When MoZnRa₂O₆ (Fm-3m) is calculated with hybrid DFT (HSE06), the computed direct band gap is 3.66 eV.
We ran HSE06+D3 on AlCuTeSe (I2₁2₁2₁) and found that its computed direct band gap is 1.92 eV, its mass density is 5.23 g/cm3 and its energy above the convex hull of competing phases is 26 meV per atom.
When Zn₂Be₄Ca₃As₆ (P-3m1) is calculated with hybrid DFT (HSE06), the computed direct band gap is 2.12 eV.
We ran hybrid DFT (HSE06) on In₂BaO₄ (P2₁/m) and found that its computed direct band gap is 3.74 eV. Measurements on In2BaO4 (monoclinic, P21/c) find a band gap of 2.8 eV (powder, diffuse reflectance).